compound, space group, case, theory, remark, result, experimental value
wurtzite indium arsenide, #186, -, DFT (PBE), doubtful, elastic tensor component C44 19.92 GPa; ν_H 0.290; Vickers hardness (empirical model) 3.580 GPa; v_L (polycrystal) 3.896 km s⁻¹; polycrystalline shear wave velocity 2.120 km s⁻¹; Θ_D (elastic) 226.9 K, "InAs (F-43m): Poisson's ratio = 0.3, Knoop hardness = 380 kgf/mm² (25 g load, orientation-dependent), longitudinal speed of sound = 4.2 km/s, transverse speed of sound = 2.35 km/s; InAs (sphalerite, F-43m): Debye temperature = 249 K"
BaCrF₅, #19, -, PBE+U, -, lattice parameter along the a axis 5.187 Å; cell parameter along the b axis 5.805 Å; lattice constant c 14.10 Å, "a = 4.947 Å (X-ray powder diffraction, on the paper's own axes)"
Na2CO3, C2/m, "+1.5% biaxial strain in the (001) plane, other dimensions held", PBE0@PBE, -, calculated direct band gap 6.367 eV, -
Br₃Na₂, #167, -, DFT (PBE), -, volume per atom 31.2 A^3/atom, -
Al₂GaSb₃, #156, +2.4% uniaxial strain along [0001], r2SCAN meta-GGA, -, calculated band gap 0.70 eV, -
HfZrGe2O8, I-4, +3% biaxial strain in the (100) plane, HSE06@PBE, -, calculated direct band gap 5.604 eV, -
lutetium tantalate, #115, -, DFT (PBEsol), -, frequency of the lowest Γ-point optical mode (negative values denote imaginary frequencies) -126.2 cm^-1, -
GeSSe, #156, -, PBE+D3(BJ), -, crystal density 4.886 g/cm³; mean nearest-neighbour distance 2.481 Å; lattice parameter along the a axis 3.508 Å; lattice constant c 5.856 Å; avg. NN distance at the Ge site (6 neighbors) 2.495 Å, GeSSe (α): density = 4 g/cm³
2H-tungsten diselenide, -, -2% biaxial strain in the (0001) plane, GFN1-xTB (tight binding), without LO-TO splitting, highest phonon wavenumber at q = 0 (without LO–TO splitting) 318 cm^-1, unstrained WSe2 (P63/mmc): highest zone-centre phonon = 310 cm⁻¹ (resonant Raman scattering)
MoS₄W, #160, +0.75% uniaxial strain along [1-100], GFN1-xTB (tight binding), doubtful: it relaxed to a cell whose proportions differ from the given one's by over 8%, volume per atom 17.2 A^3/atom, -
CdFPPb, #129, -, r²SCAN0, -, calculated band gap 2.14 eV, -
CHf₂N₃Ti₂, #166, -, DFT (PBEsol), -, enthalpy of formation -1.71 eV per atom, -
zircon-type calcium chromate, -, +0.75% biaxial strain in the (001) plane, DFT (PBE), -, effective mass of electrons 1.42 mₑ, -
Al₂ScTa, #31, -, DFT (PBEsol), -, volume per atom 18.3 A^3/atom, -
NbS₄W, #187, -, PET-OMat-S (machine-learned potential), doubtful: it includes the strain energy of another functional's geometry, enthalpy of formation -0.89 eV per atom, -
wurtzite AlP, P63mc, "+3% uniaxial strain along [11-20], other dimensions held", DFT (PBEsol), -, E_strained − E_unstrained 8.378 meV per atom; uniaxial stress σ (positive in tension) 4.282 GPa, -
MoS₅Ti, #6, -, MS2, -, density of states within about 0.2 eV of the Fermi energy 0.545 states/eV per atom, -
BrClInK, #99, -, DFT (PBE), -, calculated band gap 2.53 eV, -
AlRu₅Ta₂Ti₂, #38, "+2% uniaxial strain along [001], other dimensions held", MACE-MPA-0 (machine-learned potential), -, E_strained − E_unstrained 6.517 meV per atom; uniaxial stress σ (positive in tension) 6.794 GPa, -
triclinic CaGe₂O₅, -, -, DFT (PBE), -, volume per atom 11.9 A^3/atom, volume = 11.35 Å³/atom (diffraction)
Al₂N₄NbO₂Ta, #1, -2.4% uniaxial strain along [100], PET-OMat-S (machine-learned potential), -, volume per atom 16.3 A^3/atom, -
C₂SiW, #186, -1.5% uniaxial strain along [11-20], CHGNet 0.3.0 (machine-learned potential), -, E_strained − E_unstrained 1.266 meV per atom; uniaxial stress σ (positive in tension) -2.151 GPa, -
fluorite-type In₂Pt, -, -, PET-OMat-S (machine-learned potential), -, modulus of rigidity (Hill average) 22.57 GPa; Young's modulus (Voigt–Reuss–Hill average) 62.28 GPa; elastic tensor component C11 112.7 GPa; elastic tensor component C12 73.47 GPa; elastic tensor component C44 24.80 GPa; ν_H 0.380, -
TaNb3As2P2, Pmm2, -3.6% biaxial strain in the (001) plane, DFT (PBE), doubtful, density of states within about 0.2 eV of the Fermi energy 0.178 states/eV per atom, -
CsKBr2, P-3m1, -0.75% biaxial strain in the (0001) plane, GW (G0W0@PBE), -, calculated direct band gap 6.634 eV, -
Cd₃MgS₂Se₂, #156, -, MACE-MPA-0 (machine-learned potential), -, elastic tensor component C44 13.23 GPa, -
CdSe₂Sn, #160, -, PET-OMAD-S (machine-learned potential), -, volume per atom 28.4 A^3/atom, -
SSeW, #8, +1.6% biaxial strain in the (100) plane, DFT-LDA, -, calculated band gap 0.69 eV, "SSeW (P3m1): optical gap = 1.9 eV (film, 1 layer, 0 K, photoluminescence)"
O₇ScSi₂Y, #12, C2 order with 67% unlike pairs, MACE-MPA-0 (machine-learned potential), -, volume per atom 12.6 A^3/atom, -
scandium nitride, #186, on the lattice of GaN, GW (G0W0@PBE), -, calculated band gap 3.89 eV, unstrained ScN (Fm-3m): band gap = 0.9 eV
Al₂Sn, #71, -, DFT (PBE), -, density of states within about 0.2 eV of the Fermi energy 0.452 states/eV per atom; ⟨v_F⟩ 13.90 10⁵ m/s, -
HZO, #7, +0.75% biaxial strain in the (010) plane, MACE-MPA-0 (machine-learned potential), -, volume per atom 11.7 A^3/atom, -